Simulation summary

## Zr3C2 in P-3m1
HSE results
E_f: -0.9 eV/atom

## HgZnTeSe in Cm
PET-MAD-S 1.6 (machine-learned potential) results
E_f: -0.5 eV/atom

## AuPt2 in I4/mmm
OFR2 results
E_f: 0.0 eV/atom

## WZnBa2S6 in Fm-3m
r²SCAN results
E_f: -1.3 eV/atom

## MnTi3 in Immm
r²SCAN results
E_f: -0.1 eV/atom

## InPd2W in P4/mmm
OFR2 results
E_f: -0.1 eV/atom

## Sc4NiMg3 in Im-3m
r²SCAN results
E_f: -0.1 eV/atom

## CuAu-type GaCuS2
mBEEF results
E_f: -0.6 eV/atom

## In3Sc2LaN6 in P3m1
LDA results
remark: doubtful: it includes the strain energy of another functional's geometry
E_f: -0.9 eV/atom

## ScNi2Si2 in I4/mmm
r²SCAN results
E_f: -0.8 eV/atom

## LaNa2KI6 in R3
r2SCAN+D3(BJ) results
E_f: -1.8 eV/atom

## Zn2In7 in P-31m
HSE results
E_f: 0.1 eV/atom

## TaV3Zn2C2 in P3m1
r2SCAN+SOC results
E_f: -0.4 eV/atom

## In2Au5Ag in I4/mmm
r2SCAN+SOC results
E_f: -0.1 eV/atom

## VTiS3Se in P3m1
SCAN+rVV10 results
E_f: -1.3 eV/atom

## ordered SrS0.25Se0.75 in P4/mmm
GGA-PBEsol results
E_f: -2.1 eV/atom

## Zn2HgCdTe2Se2 in Cm
r²SCAN results
E_f: -0.5 eV/atom

## AlCuNi2 in Pmmm
RPA@r2SCAN results
E_f: -0.3 eV/atom
measured: AlCuNi2 (alloy, Pm-3m): formation enthalpy -155.6 kJ/mol (high-temperature direct reaction calorimetry)

## La2MgY in Fm-3m
r2SCAN+SOC results
E_f: 0.0 eV/atom

## MoHfP in P-62m
LDA results
E_f: -1.1 eV/atom

## Al4PAsSb2 in R3m
HSE results
E_f: -0.4 eV/atom

## WPdNi2 in I-4m2
HSE results
E_f: 0.1 eV/atom

## HfZrTiN3 in P3m1
r²SCAN results
E_f: -1.9 eV/atom

## Ni2Si3 in P63/mmc
LDA results
E_f: -0.5 eV/atom

## GaZn2Y3 in P4/mmm
r2SCAN+SOC results
E_f: -0.5 eV/atom

## CdCs2S2 in Ibam
MS1 results
E_f: -1.1 eV/atom

## Cd6S3Se2Te in P-4m2
PET-OMat-S (machine-learned potential) results
E_f: -0.6 eV/atom

## NiCuTe in F-43m
PET-OMat-S (machine-learned potential) results
E_f: -0.1 eV/atom

## Cs5Rb3Te4 in Pm
r²SCAN results
E_f: -1.2 eV/atom

## Ni2Pt3Ru in P3m1
PET-OMat-S (machine-learned potential) results
E_f: 0.1 eV/atom

## AlNiTi in P63/mmc
MACE-MPA-0 (machine-learned potential) results
E_f: -0.5 eV/atom

## ordered Cd0.6Hg0.4S in R3m
TPSS results
remark: doubtful: it includes the strain energy of another functional's geometry
E_f: -0.4 eV/atom